Task: estimate the HSEsol result for Ba5 Bi1 Sn2 [I4/mcm].
Answer: DOS within ~0.4 eV of EF 0.376 states/eV per atom

Task: estimate the vdW-DF3-opt1 result for a neutral In-site vacancy (V_In) (site 3 of 4) in Ag5 Au3 In4 [P3m1] (relative to the pure elements, supercell of 48 atoms) (remark: doubtful: it includes the strain energy of another functional's geometry).
Answer: E_form 0.4 eV

Q: What does r2SCAN+rVV10 give for the (100) facet of Ge1 Nb8 [Fmmm] (d_slab = 9.2 Å)?
A: The vacuum work function is 4.4 eV.

Task: estimate the r2SCAN+D3(BJ) result for Br2 Cl1 Cs2 I1 Pt1 [Pm].
Answer: E_f -1.5 eV atom⁻¹

Task: estimate the PBEsol result for the (11-20) facet of Au1 Ba1 Pd2 [R-3m] (d_slab = 11.6 Å).
Answer: vacuum work function 3.8 eV

Q: What does HSE06 give for In-site Sn (Sn_In) in Al3 As4 In1 [P3m1] (1 in every 4 substituted)?
A: The theoretical largest Eg near the Fermi energy is 1.107 eV and the theoretical ε(lowest unoccupied) − ε(highest occupied) is 0.000 eV.

Q: What does HSE12s give for the (10-11) facet of Pt1 Ru1 [R-3m] (d_slab = 7.0 Å) (remark: doubtful: it includes the strain energy of another functional's geometry)?
A: The E_surf is 2.4 J/m2.

Q: What does PBEsol give for Hf1 Ir3 Mo1 Ti3 [C2/c]?
A: The DOS within ~0.4 eV of EF is 0.583 states/eV per atom and the excess enthalpy over a mechanical mixture of I4/mmm Ti4MoIr3 and I4/mmm Hf4MoIr3 is 24.62 meV per atom.

Task: estimate the MACE-MPA-0 (machine-learned potential) result for Nb1 Ni4 [Imma] (remark: without LO-TO splitting).
Answer: highest optical phonon frequency at Γ 290 cm^-1

Task: estimate the MACE-MPA-0 (machine-learned potential) result for Au3GeSb [P-1] (remark: doubtful).
Answer: minimum optical phonon frequency ω_min at the Γ point (imaginary modes negative) 23.88 cm^-1

Q: What does r²SCAN give for KNa2AsI6 [R3]?
A: The lattice parameter a is 7.966 Å and the cell length c is 21.81 Å.

Q: What does HISS give for the (10-10) facet of Ge3 Sn1 [R-3] (d_slab = 9.0 Å) (remark: doubtful: it includes the strain energy of another functional's geometry)?
A: The E_surf is 0.7 J/m2.

Q: What does LDA (VWN) give for the (001) facet of Ag1 Au2 Cu1 Sn2 [Immm] (d_slab = 13.5 Å) (remark: doubtful)?
A: The DOS within ~0.2 eV of EF is 0.382 states/eV per atom.

Q: What does PBEsol give for a neutral Pd-site vacancy (V_Pd) in La1 O4 Pd2 [I4_1/a] (relative to the pure elements, supercell of 28 atoms)?
A: The E_form is 3.4 eV.

Q: What does r²SCAN give for Al1 F6 In2 [C2/m]?
A: The DOS within ~0.4 eV of EF is 0.052 states/eV per atom.

Q: What does PBEsol give for a neutral Ga-site vacancy (V_Ga) in Cu1 Ga1 Si2 Sr1 [I-4m2] (relative to the pure elements, supercell of 25 atoms)?
A: The E_form is 0.6 eV.

Q: What does PBE0 give for stannite Cu2HgGeS4?
A: The theoretical largest Eg near the Fermi energy is 1.846 eV and the theoretical ε(lowest unoccupied) − ε(highest occupied) is 1.846 eV.
When Cu2HgGeS4 (high-temperature orthorhombic, Pmn21) is measured, the band gap is 1.6 eV.

Q: What does WC give for S substituting for Br (site 1 of 2) in CsYIn2Br6 [R3] (1 in 18)?
A: The cell spin magnetic moment is 0.998 μ_B and the largest atomic spin magnetic moment is 0.342 μ_B.

Task: estimate the r²SCAN result for B1 C3 Ni8 [P422].
Answer: E_f 0.3 eV atom⁻¹

Q: What does HSE06+D3 give for CuC2NH2Br [P-1]?
A: The lattice parameter a is 3.919 Å, the b-axis length is 6.916 Å, the cell length c is 7.797 Å, the density is 3.124 g/cm^3, the ⟨dNN⟩ is 1.453 Å and the average spacing between adjacent layers is 5.917 Å.
As measured, it has a = 3.901, b = 6.928, c = 7.731 Å (120 K, X-ray diffraction, on the paper's own axes).

Q: What does MACE-MPA-0 (machine-learned potential) give for Al5 Cd1 Fe1 [Ama2]?
A: The polycrystalline shear modulus in the Voigt-Reuss-Hill approximation is 33.90 GPa, the Hill Young's modulus EH is 89.92 GPa, the highest phonon frequency at q = 0 for the cell used in the calculation is 395.6 cm^-1, the excess enthalpy over a mechanical mixture of Cmcm FeAl6 and Cmcm FeCd6 is 62.83 meV per atom, the Poisson's ratio (Voigt–Reuss–Hill average) is 0.326 and the longitudinal acoustic velocity (polycrystalline average) is 5.373 km s⁻¹.

Q: What does LDA give for Cl1 F1 In2 S8 Sb4 [Cm] (remark: doubtful: it includes the strain energy of another functional's geometry)?
A: The excess enthalpy over a mechanical mixture of C2/m InSb2S4F and C2/m InSb2S4Cl is 3.629 meV per atom.

Task: estimate the PBEsol result for the (110) surface of DyHg [Pm-3m] (7.8 Å film).
Answer: vacuum work function 3.5 eV

Q: What does r²SCAN give for Al1 Cu3 In4 Ni2 [Cm]?
A: The DOS within ~0.4 eV of EF is 0.315 states/eV per atom and the excess enthalpy over a mechanical mixture of Cm Ni2Cu3Al5 and Cm Ni2Cu3In5 is 8.112 meV per atom.

Q: What does PBEsol give for Ir1 Li1 Mn1 O6 [P312] (remark: doubtful)?
A: The E_f is -1.2 eV atom⁻¹.

Q: What does HSE06 give for the (010) facet of Ba1 Pb4 Se5 [Immm] (d_slab = 9.3 Å)?
A: The theoretical minimum vertical band gap is 1.694 eV.

Task: estimate the TM result for a neutral native Zr interstitial (Zr_i) in N1 Ti2 Zr1 [Cmmm] (simulation box of 36 atoms).
Answer: DOS within ~0.4 eV of EF 0.614 states/eV per atom

Q: What does BEEF-vdW give for the (10-11) facet of Ca1 Mg2 O8 P2 [P-3] (d_slab = 11.5 Å)?
A: The EA is 2.5 eV.

Task: estimate the HSE06 result for N substituting for S (site 2 of 3) in a sheet of Sn2S3Te (1 in 18) (remark: doubtful: it includes the strain energy of another functional's geometry).
Answer: substitution energy 2.6 eV

Task: estimate the PBEsol result for C2 Ru1 [Pmmn].
Answer: DOS within ~0.4 eV of EF 0.510 states/eV per atom, polycrystalline shear modulus in the Voigt-Reuss-Hill approximation 105.5 GPa, Hill Young's modulus EH 270.9 GPa, Poisson's ratio (Voigt–Reuss–Hill average) 0.284, longitudinal acoustic velocity (polycrystalline average) 6.827 km s⁻¹ and polycrystalline transverse sound velocity 3.747 km s⁻¹

Q: What does r²SCAN give for FeCoPt2O6 [Cmmm]?
A: The V/N is 11 A^3/atom.

Q: What does optPBE-vdW give for the (001) surface of Ag2In [Pnma] (13.2 Å film)?
A: The theoretical bandgap energy is 0.0 eV.